DFT results

Co6Ni9Ga [R-3m]; r²SCAN; G: 80 GPa; tensile modulus: 213 GPa
Zr2MoN2 [P4/nmm]; r²SCAN; calculated energy band gap: 0.0 eV
La2Ga2As [R-3m], spin-orbit: if heavy; r²SCAN; ρ_ph(300 K) along the best-conducting direction (r2SCAN, SOC-corrected where applicable): 54.95 μΩ·cm; resistivity along the most resistive direction divided by that along the least resistive (r²SCAN, any spin-orbit correction included): 1.66; phonon contribution to the resistivity at 77 K from Ziman's formula with the r2SCAN functional and any spin-orbit coupling (SOC) correction: 11.88 μΩ·cm; phonon-limited TCR at 300 K (r2SCAN, including any SOC correction): 0.350 % per K; electron momentum relaxation time at 300 K (Drude model): 10.7 fs; unscreened plasma frequency ω_p from the r²SCAN functional: 2.68 eV
Ag3Cu5O4(0 0 1) [C2/m]; r2SCAN+U; surface energy σ: 0.7 J m-2
La5Pd4S [Immm]; PBEsol; mass per unit volume: 7.72 g/cm3; E_compound − E_competing phases: 45 meV per atom; total density of states (TDOS) at E_F: 0.89 per eV per atom
Sr2PbTiO6 [P21/c], (010) surface; r²SCAN (remark: may be polar); surface energy σ: 1.5 J m-2
Co4Ni4Cu [I4/mmm]; r²SCAN; largest local moment: 1.97 μB; magnetic polarization J: 1.23 T; magnitude of the spin polarization at the Fermi level: 67 %; energy change from FM to the most stable non-FM ordering: 67 meV per magnetic atom
Cs2GeCl2F2 [Fmm2]; r2SCAN+rVV10; mass per unit volume: 3.79 g/cm3; E_compound − E_competing phases: 42 meV per atom; cohesive energy E_c: 3.75 eV/atom
KBa2Ag3Te6 [Immm]; r2SCAN+rVV10; mass per unit volume: 6.35 g/cm3; E_compound − E_competing phases: -10 meV per atom; cohesive energy E_c: 3.45 eV/atom; total density of states (TDOS) at E_F: 0.10 per eV per atom
CsPd2P2 [I4/mmm]; r²SCAN; total magnetic moment per atom: 0.0 Bohr magnetons per atom
hexagonal diamond Si [P63/mmc], carriers: holes; PBEsol, with HSE06's band energies; percentage of hole resistivity due to acoustic phonon scattering (rounded to the nearest 5%): 35 %; hole density-of-states effective mass (HSE06 bands): 0.45 m0
MnGe4Te2 [P-3m1], temperature: 300; Boltzmann equation in PET-OMat, on a structure that the potential relaxed and DFT didn't (remark: without scattering by electrons or spins; metallic, and in good metals electrons carry most of the heat; the lattice part leaves out scattering by electrons, so may be too high); orientationally averaged κ_ph at T = 300 K from the BTE with MLIP force constants: 5.27 W/m·K; κ_L along the highest-κ_L direction (BTE, MLIP, 300 K): 6.33 W/m·K; phonon thermal conductivity κ_ph in the direction where it is lowest, from the Boltzmann equation with an ML potential at 300 K: 3.15 W/m·K; κ_L anisotropy (max/min) at 300 K from the phonon BTE with an ML potential: 2.01; average isotopically pure lattice thermal conductivity at 300 K (BTE, machine-learning potential): 5.51 W/m·K; κ_L along a at 300 K (MLIP, BTE): 6.33 W/m·K
Ra3(PO4)2 [R-3m]; r²SCAN; calculated energy band gap: 5.8 eV
rhodium ditelluride (RhTe2) [R-3m]; r²SCAN; total magnetic moment per atom: 0.0 Bohr magnetons per atom
V2O5 [P4/n]; r²SCAN; calculated smallest direct band-gap energy E_g,dir: 1.51 eV; vs experiment: V2O5 (Pmmn): smallest direct gap = 2.3 eV (powder, diffuse reflectance)
Rb2YF5 [Pnma]; r²SCAN; mass per unit volume: 4.14 g/cm3; E_compound − E_competing phases: -22 meV per atom; cohesive energy E_c: 4.98 eV/atom
TiCoB [Pnma]; r²SCAN; V/N: 10 A^3/atom
BePO2N(0 0 1) [Cm]; r²SCAN (remark: may be polar); surface energy σ: 1.6 J m-2
SrAcGaTiO6 [F-43m], gap: own, wavelength: 266, thickness: 500; r2SCAN with independent particles and PBE0's gap, at 266 nm; refractive index n at 266 nm (below the direct band gap): 2.27; birefringence Δn at 266 nm for a photon energy below the direct gap: 0.000
chalcopyrite BeCN2 [I-42d], carriers: holes; a model fitted to full electron-phonon transport (PBEsol, on bands fitted to HSE06's); maximum p-type power factor (direction-averaged, from a model fitted to full matrix elements): 66 μW/(cm K²)
ScCuSi2As4 [I-4]; r²SCAN; formation enthalpy: -0.3 eV/atom
ScNbN2 [P21/m]; r²SCAN; formation enthalpy: -1.7 eV/atom
CsBaP [F-43m]; r²SCAN; G: 5 GPa; tensile modulus: 15 GPa
Tc5Si3(0 0 1) [I4/mcm]; PBEsol; surface energy σ: 2.4 J m-2
Sr3LaP3 [R3c]; r2SCAN+rVV10; wavenumber of the lowest optical phonon at the Γ point: 64 cm⁻¹; maximum phonon frequency ω_max at Γ (with NAC): 305 cm⁻¹; mean polar phonon frequency: 140 cm⁻¹
TlAgBi2SnSe3S2 [R3m]; r2SCAN+rVV10; mass per unit volume: 7.37 g/cm3; E_compound − E_competing phases: 29 meV per atom; cohesive energy E_c: 3.25 eV/atom
Ce2Ta3Nb3S12 [P-62m]; r²SCAN (remark: the magnetic order is undecided); largest local moment: 0.99 μB; magnetic polarization J: 0.00 T
MgGe4Te5 [R-3m]; r2SCAN+rVV10; V/N: 26 A^3/atom
AlSiCN [P3m1]; r2SCAN+rVV10; mass per unit volume: 3.25 g/cm3; E_compound − E_competing phases: 39 meV per atom; cohesive energy E_c: 6.23 eV/atom
MoTc2Si(1 1 0) [P4/mmm]; PBEsol; WF: 4.7 eV
La3AgIn2S8 [I-42d]; r²SCAN; formation enthalpy: -1.6 eV/atom
In3Br4 [Pm-3m]; r2SCAN+rVV10; mass per unit volume: 4.71 g/cm3; E_compound − E_competing phases: 151 meV per atom; cohesive energy E_c: 2.65 eV/atom; total density of states (TDOS) at E_F: 0.37 per eV per atom